Computed values

Hf$_{3}$N$_{6}$Nb$_{2}$Ti (#164) was studied in r2SCAN, where its volume per atom equals 11.0 Å³ per atom.
Within PET-OMat-S (machine-learned potential), Hf$_{2}$N$_{5}$Ti$_{2}$Zr (#160) (-0.75% equibiaxial strain in (0001)) is found to have a volume per atom of 10.9 Å³ per atom.
Experiment gives Ti (P63/mmc) a volume of 17.66 Å³/atom (diffraction). α-Ti (P63/mmc) was studied in PBE, where its volume per atom equals 17.3 Å³ per atom.
C$_{6}$NbSi$_{5}$ (#156) (-0.8% equibiaxial strain in (0001)) was studied in r2SCAN, where its volume per atom equals 10.8 Å³ per atom.
CrTe$_{2}$Tl (#123) was studied in PBEsol, where its volume per atom equals 25.6 Å³ per atom.
Heusler Co$_{2}$GaMn (pressure: 4 GPa) was studied in PBEsol, where its volume per atom equals 11.0 Å³ per atom.
In experiments on Al2O3 (R-3c), the volume is 8.50 Å³/atom (diffraction). Within MACE-MPA-0 (machine-learned potential), sapphire (Al$_{2}$O$_{3}$) is found to have a volume per atom of 8.7 Å³ per atom.
NbMoS3Se (P3m1) was studied in PBE+D3(BJ), where its volume per atom equals 18.5 Å³ per atom.
Ge$_{2}$SiSn (#115) was studied in PBEsol, where its volume per atom equals 24.6 Å³ per atom.
Experimentally, unstrained CdS (F-43m) has a volume of 24.81 Å³/atom (diffraction). zinc-blende CdS (#216) (-0.75% equibiaxial strain in (111)) was studied in PET-MAD-S 1.6+D3(BJ) (machine-learned potential), where its volume per atom equals 24.8 Å³ per atom.
When unstrained AlO3Y (P63/mmc) is measured, the volume is 12.34 Å³/atom (diffraction). Within PBEsol, AlO$_{3}$Y (#148) (+0.5% equibiaxial strain in (0001)) is found to have a volume per atom of 11.3 Å³ per atom.
In the lab, unstrained Ag3Sn (Pmmn) shows a volume of 18.49 Å³/atom (diffraction). Within CHGNet 0.3.0 (machine-learned potential), orthorhombic Ag$_{3}$Sn (+0.8% equibiaxial strain in (010)) is found to have a volume per atom of 19.6 Å³ per atom.
Within PBEsol, AlBGaN$_{3}$ (#156) is found to have a volume per atom of 9.3 Å³ per atom.
La3LuO6 (P3m1) was studied in MACE-MPA-0 (machine-learned potential), where its volume per atom equals 15.6 Å³ per atom.
Within r2SCAN, AgNa$_{5}$Te$_{3}$ (#189) is found to have a volume per atom of 33.0 Å³ per atom.
TaSiC2 (P3m1) (at 6 GPa) was studied in PBEsol, where its volume per atom equals 11.8 Å³ per atom.
Within LDA, N$_{2}$NbTi (#10) is found to have a volume per atom of 9.7 Å³ per atom.
Within r2SCAN, B32 AlLi is found to have a volume per atom of 16.0 Å³ per atom.
When SiO2 (P41212) is measured, the volume is 14.35 Å³/atom (diffraction). alpha-cristobalite SiO2 (P41212) was studied in PET-OMAD-S (machine-learned potential), where its volume per atom equals 14.9 Å³ per atom.
AlGa$_{3}$N$_{4}$ (#156) (uniaxial strain ε = -1.5% along [11$\bar{2}$0]) was studied in r2SCAN, where its volume per atom equals 11.0 Å³ per atom.
Within PBE, TiWO5 (Pmc21) is found to have a volume per atom of 16.6 Å³ per atom.
Within MACE-MPA-0 (machine-learned potential), Cl$_{3}$In$_{4}$P$_{3}$ (#8) is found to have a volume per atom of 26.4 Å³ per atom.
Within PET-OMat-S (machine-learned potential), Ge$_{3}$N$_{8}$Si$_{3}$ (#6) (-0.75% equibiaxial strain in (100)) is found to have a volume per atom of 11.5 Å³ per atom.
Within PBE+rVV10L, Se$_{4}$SnTi (#74) is found to have a volume per atom of 25.0 Å³ per atom.